| Compound | Symmetry | Case | Theory | Remark | Result | measured |
|---|---|---|---|---|---|---|
| anatase HfO2 (100) surface | - | 6.0 Å thick film | HSE06@PBE | - | IP 7.65 eV | - |
| Zr2PtNiSn2 | R3m | (11-20) surface, 4.4 Å film | MACE-MPA-0 (machine-learned potential) | - | surface energy σ 1.53 J m-2 | - |
| orthorhombic SiGeO4 | No. 20 | - | HSE | - | theoretical bandgap energy 6.33 eV | - |
| MgCd2S3 | Imm2 | (010) surface, 6.1 Å film | HSE06@PBE | - | theoretical bandgap energy 3.15 eV | - |
| CdHg5Te6 | P1 | neutral Te interstitial, 24-atom cell | mBJ | doubtful: the cell, or its vacuum, may be too small for this result | theoretical ε(lowest unoccupied) − ε(highest occupied) 0.000 eV | - |
| orthorhombic Al2GaN3 | No. 36 | C substituting for N (next to 2 Al and 2 Ga), 1 out of 18 | DFT-LDA | doubtful: it includes the strain energy of another functional's geometry | substitutional energy 5.11 eV | - |
| monoclinic ScLaO3 | No. 12 | - | GGA-PBEsol | - | lattice constant a 13.46 angstrom; lattice parameter b 3.863 angstrom; c-axis length 6.152 angstrom; calculated density 4.824 g/cm3; avg. NN distance r_NN 2.100 angstrom; lattice parameter β (conventional cell) 94.07 degrees | ScLaO3 (perovskite, Pnma): density = 5.786 g/cm³ (from unit-cell volume) |
| trigonal Ga4Se3S | No. 156 | - | PBE+D3(BJ) | - | theoretical largest spacing between adjacent energy levels near the Fermi level 0.954 eV; theoretical ε(lowest unoccupied) − ε(highest occupied) 0.954 eV | - |
| D019 SnFe3 | No. 194 | - | GGA-PBE | - | lattice constant a 5.497 angstrom; c-axis length 4.313 angstrom | a = 5.462, c = 4.354 Å (powder X-ray diffraction) |
| rhombohedral CdSiN2 (11-20) surface | No. 160 | 9.5 Å thick film | WC | doubtful: it includes the strain energy of another functional's geometry | surface energy σ 0.53 J m-2 | - |
| Be3ZnS2Se2 | R3m | (11-20) surface, 7.2 Å film | PET-OMat-S (machine-learned potential) | - | surface energy σ 0.29 J m-2 | - |
| rhombohedral Ge3Si (11-20) surface | No. 160 | 5.9 Å slab, dangling bonds saturated with H | PBE+D3 | - | conduction band minimum below the vacuum level 2.94 eV | - |